crystal & symmetry & case & functional & remark & result & experiment \\
\hline
rock-salt VN & - & - & DFT-LDA & - & elastic constant C44 138.9 GPa; Poisson's ratio (Hill average) 0.283; longitudinal speed of sound in a polycrystal 9.673 km/s; transverse speed of sound in a polycrystal 5.320 km/s; elastic Debye temperature 872.9 K & Debye temperature = 420 K (calorimetric); VN (Fm-3m): C44 = 133 GPa (film, line-focus acoustic microscopy), Poisson's ratio = 0.256 (film, VRH average of measured elastic constants) \\
FePt₂Pd & P4/mmm, #123 & - & DFT (PBEsol) & - & density of states within about 0.2 eV of the Fermi level 1.152 states/eV per atom; mean Fermi velocity 2.954 10⁵ m/s; spin polarisation near the Fermi level -39.38 %; largest spin moment on one atom 3.205 μB & - \\
InGa₂SbBi₂ & P3m1, #156 & biaxial ε∥ = +1.5%, (0001) plane & r2SCAN meta-GGA & - & density of states within about 0.2 eV of the Fermi level 0.058 states/eV per atom; energy relative to the unstrained cell 3.903 meV/atom; mean in-plane stress, positive in tension 1.293 GPa & - \\
HfTi₃O₈ & C222, #21 & - & DFT (PBE) & - & mean electron effective mass 0.66 m_e & - \\
chalcopyrite CuInSe₂ & I4̄2d, #122 & - & HSEsol & - & theoretical band gap 0.54 eV & band gap = 1.04 eV (chalcopyrite, single crystal, 300 K, spectroscopic ellipsometry) \\
RuCuAl2 & P4/mmm & - & DFT (PBE) & - & formation energy -0.50 eV/atom & - \\
KNbO₃ & P4mm, #99 & -2.25% strain applied along the [110] axis & WC & - & theoretical smallest direct gap 2.386 eV & - \\
SnReS₄ & P6̄m2, #187 & +3% strain applied along the [11̄00] axis & PBE+D3(BJ) & - & volume 19.8 Å³/atom & - \\
Ba3BPO3 & P63/mmc & -1% biaxial strain in the (0001) plane & r2SCAN meta-GGA & - & static dielectric constant 14.5 & - \\
NbTi₅C₂N₂ & C2, #5 & biaxial ε∥ = -2%, (001) plane & DFT (PBEsol) & - & volume 11.2 Å³/atom & - \\
GeSiN₂O & P2₁, #4 & biaxial ε∥ = +1.5%, (100) plane & PET-OMAD-S (machine-learned potential) & - & energy relative to the unstrained cell 4.046 meV/atom; mean in-plane stress, positive in tension 3.281 GPa & - \\
Ga & Cmce, #64 & uniaxially strained by +2.4% along [010], zero transverse strain & DFT (PBEsol) & - & density of states within about 0.2 eV of the Fermi level 0.206 states/eV per atom; uniaxial stress, positive in tension 2.909 GPa & - \\
Nb₃W₃C₂N₄ & Cm, #8 & - & DFT (PBE) & - & density of states within about 0.4 eV of the Fermi level 0.189 states/eV per atom & - \\
SbB₅P₆ & Amm2, #38 & - & PBE+D3(BJ) & - & volume 16.2 Å³/atom & - \\
WMoO₆ & Pmm2, #25 & - & SCAN & doubtful: it includes the strain energy of another functional's geometry & energy relative to the Pmma order with 67% unlike pairs -1.122 meV/atom & - \\
Fe4S3Te & P4mm & +3% biaxial strain in the (001) plane & SCAN & doubtful & density of states within about 0.2 eV of the Fermi level 0.556 states/eV per atom & - \\
HfVTi₂Si₄ & Pmm2, #25 & - & DFT (PBE) & - & volume 15.3 Å³/atom & - \\
Pb2SnTiO6 & Pm & - & HSE06 hybrid DFT & - & theoretical smallest direct gap 3.130 eV & - \\
Mg₅Zn₂O₇ & I4/mmm, #139 & - & revPBE+D3(BJ) & - & volume 9.6 Å³/atom & - \\
MnFe5Sn2Ge2 & Cm & +2% uniaxial strain along [100] & PBE+rVV10L & - & net magnetic moment 1.11 μB/atom & - \\
Mg₂Cd₃O₅ & R3m, #160 & - & SevenNet-0 (machine-learned potential) & - & volume 15.1 Å³/atom & - \\
Pb₂AlNbO₆ & P4/mmm, #123 & - & DFT-LDA & - & elastic Debye temperature 516.0 K & - \\
Ca₂BrI₃ & P3m1, #156 & - & PBE+D3(BJ) & - & bulk modulus 14 GPa & - \\
WMoSe4 & - & sheet & optB88-vdW & - & theoretical smallest direct gap 1.422 eV & - \\